According to BEEF-vdW, tetragonal PtFe6Ni7 (P4/mmm) (at 6 GPa) has a spin polarization near EF of -46.77 % and a largest local spin magnetic moment μ_spin of 2.662 μB. At the MACE-MPA-0 (machine-learned potential) level, cubic FeZn6 (Fm-3m) ((111) biaxial strain, ε = +2%) shows a volume of 15.3 Å3/atom. According to r²SCAN+D3(BJ), rhombohedral ScSbSeTe2 (R-3m) has a ΔHf of -0.87 eV/atom. According to rev-vdW-DF2, RuRh2Al3 (P-3m1) (remark: doubtful: it includes the strain energy of another functional's geometry) has a ΔHf of -0.97 eV/atom. According to DFT-r2SCAN, orthorhombic Cd6MgZnS6Se2 (Fmm2) has a longest Zn–neighbour distance in the first coordination sphere of 2.367 Å. According to r²SCAN+rVV10, monoclinic CoSb3Se3S5 (Cm) has a theoretical bandgap of 0.00 eV. According to PET-OMat-S (machine-learned potential), ZnV2O4 (I41/amd) (at 2 GPa) has a volume of 11.1 Å3/atom. When ZnV2O4 (Fd-3m) at ambient pressure is measured, the volume is 10.62 Å³/atom (diffraction). According to DFT-PBEsol, cubic UCo4Ga (F-43m) has a crystallographic density Dx of 11.88 g/cm3, a nearest-neighbor distance averaged over all atoms of 2.490 Å, a lattice constant a of 6.723 Å and a ⟨dNN⟩ (Ga site, 16-fold coordination) of 2.815 Å. At the optPBE-vdW level, trigonal CsCdInCl6 (P312) shows a ΔHf of -1.53 eV/atom. According to SCAN, wolframite-type scandium tantalate (P2/c) has a directional harmonic mean hole mass ⟨1/mh*⟩⁻¹ of 3.138 m0. At the DFT-r2SCAN level, an ultrathin sheet of GeBi2Se4 (remark: doubtful) shows an ionisation energy of 4.95 eV. At the DFT (LDA) level, tetragonal RuAl2 (I4/mmm) ((100) biaxial strain, ε = +0.75%) shows a theoretical bandgap of 0.00 eV. In the lab, unstrained RuAl2 (Fddd) shows a band gap of 0.3 eV (polycrystal, 95% dense, Arrhenius fit of resistivity above 500 K). At the DFT (LDA) level, tetragonal TlAu2PO4 (I-42m) (in the KAu2PO4 lattice) shows a theoretical bandgap of 0.39 eV. At the DFT-r2SCAN level, tetragonal MnGaAl (P42/mmc) shows a magnetic moment per atom of 0.67 μB/atom. At the BEEF-vdW level, monoclinic Ru4Rh3Co (Pm) ((001) biaxial strain, ε = +1.6%) shows an electronic density of states near the Fermi level (within about 0.2 eV) of 1.146 states/eV per atom, a spin polarization near EF of 5.75 % and a largest local spin magnetic moment μ_spin of 1.559 μB. According to DFT-r2SCAN, tetragonal K2LiAg3V2O8 (P-4) ((001) biaxial strain, ε = +2%) has an electron effective mass m* of 1.02 m0. According to PET-MAD-S 1.6 (machine-learned potential), tetragonal MgAu2F8 (I422) (remark: without LO-TO splitting) has a maximum zone-center phonon frequency (no LO-TO splitting) of 576 1/cm. According to DFT-PBEsol, cubic HfFe4Al (F-43m) (parallel spin alignment) has a lattice constant a of 6.715 Å, a crystallographic density Dx of 9.408 g/cm3 and a nearest-neighbor distance averaged over all atoms of 2.500 Å. According to DFT-r2SCAN, Hf6VSb2 (P-62m) (at 1.5 GPa) has a volume of 20.8 Å3/atom. According to r²SCAN+rVV10, orthorhombic PbSnS2 (Amm2) ((001) biaxial strain, ε = -1%) has a longest S–neighbour distance in the first coordination sphere of 2.893 Å and an ε⊥ (normal to the (001) plane) of 0.518 %. According to DFT-HSE06, monoclinic La4CuPdSn8 (Cm) (remark: doubtful: it includes the strain energy of another functional's geometry) has a ΔHf of -0.78 eV/atom. At the DFT-r2SCAN level, orthorhombic Pt3RuNi4 (Pmm2) (remark: doubtful) shows a bulk modulus of 228 GPa. According to WC, tetragonal Au4Ag (I4/m) has a theoretical bandgap of 0.00 eV. At the rVV10 level, O1-NiO2 (P-3m1) shows a ΔHf of -0.87 eV/atom. At the DFT-HSE06 level, ScAuAg (P4/mmm) shows a theoretical bandgap of 0.00 eV. At the PET-OMat-S (machine-learned potential) level, rhombohedral In4AlN4As (R3m) (uniaxial strain ε = -2.4% along [0001]) shows a volume of 16.8 Å3/atom. According to TASK, rhombohedral KTlBa2Br6 (R3) has a theoretical smallest valence-to-conduction band gap at the same k-point of 6.315 eV. At the RPA@r²SCAN level, delafossite-type CuNbN2 shows a ΔHf of -0.43 eV/atom. At the PBEsol+DMFT level, tetragonal Rb2TiWN4 (I-4) shows a theoretical bandgap of 2.54 eV. According to LAK, trigonal Cd2Hg2STe3 (P3m1) has a theoretical bandgap of 0.00 eV. At the DFT-HSE06 level, hexagonal zinc telluride (P63mc) ((11-20) biaxial strain, ε = +3%) shows an ε⊥ (normal to the (11-20) plane) of -1.877 %. According to DFT (LDA), PtPdZnGa (P4mm) (on the lattice of PtPdAgGa) has an electronic density of states near the Fermi level (within about 0.2 eV) of 0.337 states/eV per atom and an avg. Fermi velocity vF of 7.189 10⁵ m/s.